Calculated properties

## lithium fluoride
hybrid DFT (HSE06) results
volume per atom: 8 Å³/atom
measured: volume = 8.17 Å³/atom (diffraction)

## D019 lanthanum trialuminide
DFT (r2SCAN) results
volume per atom: 22 Å³/atom

## CsB3O5 (P212121)
vdW-DF3-opt2 results
computed smallest direct gap: 5.42 eV
measured: optical gap = 7.42 eV (absorption edge)

## perovskite KZnF3 (Pm-3m)
LAK results
B0: 88 GPa
measured: bulk modulus = 79.97 GPa (cubic perovskite, 295 K, adiabatic, from single-crystal elastic constants, ultrasonic pulse)

## KCu3S2 (C2/m)
optB86b-vdW results
volume per atom: 18 Å³/atom
measured: volume = 18.23 Å³/atom (diffraction)

## barium magnesium niobate (P-3m1)
DFT (LDA) results
total (electronic + ionic) dielectric constant: 35
measured: static permittivity = 32 (perovskite, ceramic, at about 10 GHz)

## FeB-type MnB (Pnma)
optB86b-vdW results
E_f: -0.5 eV/atom
measured: formation enthalpy = -75.31 kJ/mol (298 K)

## Pb4V2O4(Se2O5)(SeO3)4 (Fdd2)
r2SCAN+D4 results
volume per atom: 15 Å³/atom
measured: volume = 15.07 Å³/atom (296 K, diffraction)

## potassium dimolybdate (P-1)
HSE06+D3 results
total (electronic + ionic) dielectric constant: 10
measured: static permittivity = 9.8 (ceramic, 298 K, microwave frequency, 94.1% dense, cold sintered at 120 C)

## Ba6SbB3S12 (P21/c)
DFT (r2SCAN) results
cohesive energy E_coh: 4.75 eV/atom

## Ag2In2GeSe6 (Cc)
hybrid DFT (HSE06) results
computed Eg: 1.5 eV
measured: optical gap = 1.59 eV (single crystal, 200 K)

## rhombohedral tetracesium lead hexabromide
r2SCAN-L results
E_f: -1.7 eV/atom

## Dy4GaSbS9 (Aea2)
DFT (r2SCAN) results
remark: 4f levels left out
computed Eg: 2.6 eV
measured: band gap = 2.58 eV (orthorhombic)

## Cr5Ge3 (I4/mcm)
HSEsol results
lattice constant a: 9.904 Å
lattice parameter c: 4.925 Å
measured: a = 9.413, c = 4.78 Å (Cr5Si3 type)

## full-Heusler Ru2VSi
rev-vdW-DF2 results
E_f: -0.5 eV/atom

## zirconium silicon sulfide (P4/nmm)
LAK results
E_f: -1.3 eV/atom

## zabuyelite (Li2CO3) (C2/c)
r2SCAN+D3 results
lattice constant a: 8.314 Å
b-axis lattice constant: 4.955 Å
lattice parameter c: 6.040 Å
lattice angle β: 114.67 °
measured: a = 8.345, b = 4.975, c = 6.16 Å (4 K, neutron powder diffraction, on the paper's own axes)

## LaFe4Sb12 (Im-3)
DFT-PBEsol results
spin contribution to the Fe magnetic moment: 0.25 μ_B

## orthorhombic perovskite SZO (Pnma)
DFT (r2SCAN) results
E_f: -3.6 eV/atom
measured: formation enthalpy = -1767.3 kJ/mol (298 K)

## RbPSe6 (Pca21)
revPBE+D3 results
lattice constant a: 11.707 Å
b-axis lattice constant: 6.706 Å
lattice parameter c: 11.082 Å
measured: a = 11.776, b = 6.858, c = 11.46 Å (293 K, diffraction, on the paper's own axes)

## gamma′-trinickel aluminide
OFR2 results
E_f: -0.4 eV/atom
measured: formation enthalpy = -160 kJ/mol (give or take 0.017, at room temperature, by solution calorimetry)

## inverse spinel copper(II) ferrite (Imma)
DFT-PBEsol results
spin contribution to the Cu magnetic moment: 0.42 μ_B
spin contribution to the Fe magnetic moment: 3.30 μ_B

## SrMgSnSe4 (Fdd2)
r2SCANh results
volume per atom: 29 Å³/atom
measured: volume = 28.47 Å³/atom (293 K, diffraction)

## barium hydride (Pnma)
r2SCAN+rVV10 results
lattice constant a: 6.738 Å
b-axis lattice constant: 4.133 Å
lattice parameter c: 7.821 Å
measured: a = 6.792, b = 4.168, c = 7.858 Å (diffraction, on the paper's own axes)